{"formula": "Y2Si2O7", "sg": "P21/m", "case": "-2% biaxial strain in the (001) plane", "xc": "r²SCAN", "remark": "doubtful", "hole eff. mass (directional harmonic avg.) [m_0]": 4.447}
{"formula": "tin chromium telluride Sn2Cr3Te8", "sg": "C2/m", "xc": "M06-SX", "net spin moment [μB/atom]": 0.69}
{"formula": "rutile VO2", "case": "[110] axis strained uniaxially by -0.75%", "xc": "r²SCAN", "mean atomic volume [Å³ per atom]": 9.7, "expt.": "unstrained VO2 (P42/mnm): volume 9.77 Å³/atom (diffraction)"}
{"formula": "Ba-Pd-Au-Bi compound Ba2Pd4AuBi3", "sg": "P-4m2", "xc": "optPBE-vdW", "DOS near E_F (about ±0.2 eV) [states/eV per atom]": 0.514}
{"formula": "B2O3-I", "xc": "r²SCAN", "mean atomic volume [Å³ per atom]": 9.1, "expt.": "volume 9.05 Å³/atom (diffraction)"}
{"formula": "uranium iridium silicide UIrSi", "sg": "Pnma", "case": "+1% (001) biaxial strain", "xc": "GGA-PBEsol", "cell length a [Å]": 6.678, "lattice constant b [Å]": 4.267, "length of lattice vector c [Å]": 7.350, "density [g/cc]": 14.54, "average nearest-neighbor distance ⟨d_NN⟩ [Å]": 2.587, "minimum first-shell distance around U [Å]": 2.796}
{"formula": "niobium rhenium selenide NbReSe4", "case": "two-dimensional structure", "xc": "LDA", "IP [eV]": 5.58}
{"formula": "Ge5Si2", "sg": "R3m", "case": "at a pressure of 3 GPa", "xc": "Tersoff (force field)", "mean atomic volume [Å³ per atom]": 21.1}
{"formula": "VHf2Si2Ge", "sg": "Cmmm", "xc": "HSE", "DOS near E_F (about ±0.2 eV) [states/eV per atom]": 0.416}
{"formula": "Ni2In3", "sg": "P-3m1", "case": "-2.4% uniaxial strain along [0001]", "xc": "LDA (VWN)", "DOS near E_F (about ±0.2 eV) [states/eV per atom]": 0.351}
{"formula": "chalcopyrite ZnGeAs2", "sg": "I-42d", "case": "+2.4% uniaxial strain along [100]", "xc": "r²SCAN0", "calculated band gap [eV]": 1.69, "expt.": "unstrained ZnGeAs2 (I-42d): band gap 1.15 eV"}
{"formula": "molybdenum cobalt iridium silicide MoCo2IrSi5", "sg": "Cm", "xc": "r²SCAN", "density [g/cc]": 7.219, "average nearest-neighbor distance ⟨d_NN⟩ [Å]": 2.346, "cell length a [Å]": 13.03, "lattice constant b [Å]": 3.785, "length of lattice vector c [Å]": 5.591, "β (conventional cell) [deg]": 114.2}